Calculated properties

Compound & Symmetry & Method & E$_{form}$ [eV/atom] & experimental value \\
\hline
rhombohedral Hf$_3$Ni$_3$Sb$_4$ & R3m & r2SCAN+rVV10 & -0.55 & - \\
RaSrCrTaO6 & F-43m & DFT (r2SCAN) & -3.06 & - \\
trigonal Eu$_2$SiO$_4$ & P$\bar{3}$m1 & DFT (r2SCAN) & -3.12 & - \\
Li7AsSe2 & I4/mmm & r2SCAN+rVV10 & -1.15 & - \\
monoclinic LuSc$_2$Hf$_6$ & C2/m & DFT (r2SCAN) & 0.03 & - \\
rhombohedral Ag$_3$BiS$_3$ & R3m & r2SCAN+D4 & -0.20 & - \\
orthorhombic Sr$_6$NiZn$_3$ & Immm & DFT (r2SCAN) & -0.07 & - \\
triclinic SrCaBiS$_4$ & P$\bar{1}$ & r2SCAN+rVV10 & -1.53 & - \\
hexagonal Ti$_2$NiAl$_3$ & P6$_3$/mmc & DFT (PBE) & -0.48 & - \\
CdGaAlS4 & I-4 & HSEsol & -0.97 & - \\
tetragonal SmIrSi$_3$ & I4mm & DFT (r2SCAN) & -0.86 & - \\
trigonal KTlTeCl$_6$ & P312 & r2SCAN+rVV10 & -1.21 & - \\
U3Hf9Re2 & P63/mmc & DFT (r2SCAN) & 0.09 & - \\
pyrochlore PbTiO$_3$ & - & DFT (r2SCAN) & -2.33 & PbTiO3 (P4mm): formation enthalpy = -1191 kJ/mol, or -2.468 eV/atom (single crystal, 298 K, Knudsen effusion mass spectrometry with DSC heat capacities) \\
CdFe$_2$O$_4$ spinel ferrite & - & r2SCAN+U & -1.58 & formation enthalpy = -1.5769 eV/atom (298 K) \\
orthorhombic K$_2$CuF$_5$ & Pnma & DFT (r2SCAN) & -2.44 & - \\